Calculated properties

| Crystal | Space group | Case | Functional | Remark | Result | measured |
|---|---|---|---|---|---|---|
| TiMoRuPt | Pmmm | - | GGA-PBEsol | - | computed bandgap energy 0.00 eV | - |
| BaAg2As2 | I4/mmm | lattice parameters set to BaAg2Si2 values | GGA-PBEsol | - | electronic density of states near the Fermi level (within about 0.2 eV) 0.340 states/eV per atom | - |
| Sr4RuN4 | C2/c | - | MS0 | - | electronic density of states near the Fermi level (within about 0.4 eV) 0.371 states/eV per atom | - |
| Zn3Mg2STe4 | R3m | - | LDA | - | computed bandgap energy 0.32 eV | - |
| AgAu2PS4 | I-42m | - | r²SCAN | - | computed bandgap energy 0.54 eV | - |
| elpasolite K2LiScF6 | Fm-3m | - | HSE06+BSE | - | binding energy of the first direct exciton 3.212 eV; excitation energy of the lowest-lying bright excitonic state 6.554 eV; index of refraction at 589 nm (excitons included) 1.541 | - |
| Sn2Ge3 | C2/m | - | GGA-PBEsol | - | electronic density of states near the Fermi level (within about 0.2 eV) 0.052 states/eV per atom | - |
| scandium monosulfide | P-6m2 | - | r²SCAN | - | computed bandgap energy 0.00 eV | ScS (Fm-3m): band gap = 0 eV (metallic, no gap) |
| CaSnSe2 | P4/mmm | - | r²SCAN | - | softest optical mode frequency at q = 0 (negative if unstable) -29.81 cm⁻¹ | - |
| Ag2InAlSe4 | I-4 | - | HSE | - | E_form -0.66 eV atom⁻¹ | - |
| Li2TaBiO6 | R3 | - | r2SCAN+rVV10 | - | mean atomic volume 10.9 Å^3/atom | - |
| SrAg2GaSn | Imm2 | - | r²SCAN | - | electronic density of states near the Fermi level (within about 0.2 eV) 0.446 states/eV per atom; orientationally averaged unscreened plasma frequency 4.703 eV; ⟨ρλ⟩ (orientational average) 16.27 10⁻¹⁶ Ω m² | - |
| SrMgGaGe2 | I-4m2 | - | optB86b-vdW | - | mean atomic volume 22.6 Å^3/atom | - |
| Lu2TeS | R-3m | - | optB88-vdW | - | E_form -1.59 eV atom⁻¹ | - |
| Pd3HgO6 | Cmmm | - | GGA-PBEsol | - | elastic-constant Debye temperature TD 390.0 K | - |
| SrMn2Sb2 | P-3m1 | -1% biaxial strain parallel to (0001) | SevenNet-l3i5 (machine-learned potential) | not the ground state | softest optical mode frequency at q = 0 (negative if unstable) 52.57 cm⁻¹ | - |